According to DFT-r2SCAN, YbCN2 (space group Pnma) has a formation energy of -1.0 eV/atom.
At the DFT-r2SCAN level, monoclinic Li2HfO3 (lithium metahafnate) (space group C2/c) shows a gap slope with pressure of -16.8 meV/GPa, a theoretical gap slope with log volume of 1.66 eV, a theoretical least direct gap slope with log volume of 0.62 eV and a hydrostatic bulk modulus of 98.9 GPa.
At the DFT-r2SCAN level, orthorhombic lanthanum yttrium platinum germanide (LaYPt2Ge4) (space group Immm) shows a unscreened plasma energy of free electrons of 3.48 eV, a least unscreened plasma energy over polarisations of 2.50 eV, a lowest plasmon of 15.59 eV, a sunlight absorbed by an opaque piece of 49 %, a daylight through a 10 nm film of 25 % and a width of hyperbolic range of 0.00 eV.
At the r2SCAN+rVV10 shifted to the HSE06 gap level, triclinic C12H24CoN18O10 (space group P-1) shows a refractive index at long wavelengths of 1.69, an electronic permittivity of 2.86, a refractive index at 589 nm of 1.72, a birefringence at long wavelengths of 0.466, a birefringence at 589 nm of 0.507 and a Abbe number of 28.
According to r2SCAN+rVV10, triclinic Br3 H3 N1 Sc1 (space group P-1) has a shear modulus of 6.0 GPa, a Young's modulus of 15.8 GPa, a Poisson ratio of 0.32, a density of 3.28 g/cm³, a hydrostatic bulk modulus of 13.6 GPa and a universal anisotropy index of 3.4.
At the DFT-r2SCAN level, CuGa2Se4 (space group P-42m) shows a permittivity at 633 nm (ε1) of 4.8 and a permittivity at 633 nm (ε2) of 1.5.
At the r2SCAN shifted to the HSE06 gap with spin–orbit coupling level, tetragonal H1 La1 Li1 Sb1 (space group P4/nmm) shows a theoretical onset above band gap of 0.68 eV, an onset of direct absorption at 10 per μm of 1.39 eV, a direct absorption at 589 nm of 37 per μm and an efficiency of an ideal solar cell 0.5 μm thick by direct absorption of 4.3 %.
According to DFT-r2SCAN, orthorhombic silver bismuth oxide (Ag2BiO3) (space group Pnn2) has a theoretical least direct gap of 0.97 eV and a theoretical band gap with spin-orbit coupling of 0.93 eV. Experimentally, Ag2BiO3 (Pnn2) has an optical gap of 1.25 eV (roughly, at an unstated temperature, by spectroscopic ellipsometry, on a polycrystal).